Calculated properties

Within r²SCAN, Be₄Cl₃F₅ (P1) is found to have a volume of 16 Å³/atom.
BiMgSrF (P4/nmm) was studied in HSE, where its magnetic moment equals 0.0 μB/atom.
Within r²SCAN, K2BeSnTe4 (I-42m) is found to have a computed band gap of 1.1 eV.
SnTiO₃ (0001) (R3̄) (against: water) was studied in r²SCAN, where its ionisation energy by the slab's functional equals 5.09 eV and its electron affinity by the slab's functional equals 3.30 eV.
CuKF₄ (I4/mcm) was studied in DD-r2SCANH with spin-orbit coupling, where its excess of the least direct gap over the band gap by DD-r2SCANH equals 0.03 eV.
In the lab, BaCd2As2 (P-3m1) shows a band gap of 0.73 eV (powder, photoluminescence). Within HSEsol, BaCd2As2 (I4/mmm) is found to have a computed band gap of 0.2 eV.
ScAgRb₂Cl₆ (Fm3̄m) was studied in r2SCAN+rVV10, where its formation energy equals -2.1 eV/atom.
Experiment gives SrO (Fm-3m) a volume of 14.99 Å³/atom (diffraction). SrO (P6₃/mmc) was studied in r²SCAN, where its volume equals 17 Å³/atom.
Within r2SCAN+U+rVV10, MoCu₃Cl₆ (P31m) is found to have a computed band gap of 2.3 eV.
Hf3PtN (Pm-3m) was studied in GGA-PBE, where its formation energy equals -1.1 eV/atom.
Co₂ZnO₃ (Cc) was studied in PBE+U, where its formation energy equals -1.4 eV/atom.
PbSCl (C2/m) was studied in r2SCAN+rVV10, where its volume equals 28 Å³/atom.
Within GGA-PBE, InSb2S4Cl (C2/m) is found to have a density of 4.17 g/cm³, an energy above competing phases of -7 meV/atom and a cohesive energy of 3.15 eV/atom.
BeLiPO₄ (R3) was studied in HSE, where its computed band gap equals 8.3 eV.
Zn₂CaP₂ (P3̄m1) was studied in HSE, where its computed least direct gap equals 1.96 eV.
Within GGA-PBE, MnRbO₂ (I4̄2d) is found to have a computed band gap of 0.1 eV.